First-principles data

| crystal | symmetry | case | functional | remark | result | experimental value |
|---|---|---|---|---|---|---|
| SnWS₄ | P4̄m2 | on the lattice of TiSnS4 | PBEsol | - | DOS near EF (about ±0.4 eV) 0.358 states/eV per atom | - |
| Sc₄AsTeSeS | P2/m | on the lattice of Sc4SbTeSeS | HSE06 | - | DOS near EF (about ±0.2 eV) 0.395 states/eV per atom | - |
| AuSnSb | P4̄3m | - | optPBE-vdW | doubtful | DOS near EF (about ±0.4 eV) 0.377 states/eV per atom; energy difference ΔE with respect to the F4̄3m ordered configuration 8.270 meV atom⁻¹ | - |
| Ir₅Ag | P4/mmm | - | MACE-MPA-0 (machine-learned potential) | - | atomic volume 15 Å^3/atom | - |
| Hg₃Sn₃Se₄Te₂ | C2/m | - | PBEsol | - | ΔEf -0.2 eV atom⁻¹ | - |
| monoclinic vanadium ditelluride | - | +2% biaxial strain in the (010) plane | r2SCAN+D3(BJ) | - | DOS near EF (about ±0.2 eV) 0.556 states/eV per atom; strain energy 4.898 meV atom⁻¹; mean biaxial stress (tension positive) 1.571 GPa | - |
| Ta₂CrGe₃C₆ | P3m1 | - | HSE06 | - | DOS near EF (about ±0.4 eV) 0.167 states/eV per atom; spin polarization around the Fermi energy 9.95 %; highest spin magnetic moment among all atomic sites 2.431 μ_B | - |
| PtBr2I2 | Cmmm | - | HSE06+D3(BJ) | - | computed lowest direct bandgap 1.166 eV | - |
| In₄SnS₄ | Pa3̄ | on the lattice of In4SnSe4 | BEEF-vdW | - | hole conductivity effective mass (directional harmonic mean) 0.493 mₑ | - |
| BaCuSb | P6₃/mmc | - | PBEsol | - | a 4.545 Å; ρ_calc 6.364 g cm⁻³; mean nearest-neighbour distance 2.924 Å; minimum distance from Sb to its nearest neighbors 2.624 Å; d_max from Sb to its first coordination shell 2.624 Å | a = 4.614, c = 9.412 Å (BeZrSi type) |
| C17H22O5S | P1 | at 6 GPa | HSE06+D3(BJ) | doubtful: the cell isn't fully relaxed | atomic volume 7 Å^3/atom | C17H22O5S (P1) at ambient pressure: volume = 9.11 Å³/atom (100 K, diffraction) |
| C₁₆H₁₀O₄S₁₀ | P1̄ | at 1 GPa | r2SCAN+D3(BJ) | - | atomic volume 12 Å^3/atom | C16H10O4S10 (P-1) at ambient pressure: volume = 13.41 Å³/atom (110 K, diffraction) |
| Cr₃Co₄ | I4/mmm | - | PET-OMat-S (machine-learned potential) | doubtful: it relaxed to a cell whose proportions differ from the given one's by over 8% | min. optical phonon freq. at Γ (imag. as negative) 72.15 cm⁻¹ | - |
| niobium diarsenide | C2/m | started as C2 | PBEsol | - | atomic volume 18 Å^3/atom | volume = 18.01 Å³/atom (295 K, diffraction) |
| Cd₄SnTe₅ | R3̄m | - | PBEsol | - | DOS near EF (about ±0.2 eV) 0.186 states/eV per atom | - |
| chalcopyrite silver gallium selenide | - | at 1 GPa | HSE06 | - | computed lowest direct bandgap 1.466 eV | AgGaSe2 (chalcopyrite, I-42d) at ambient pressure: band gap = 1.8 eV (298 K, direct) |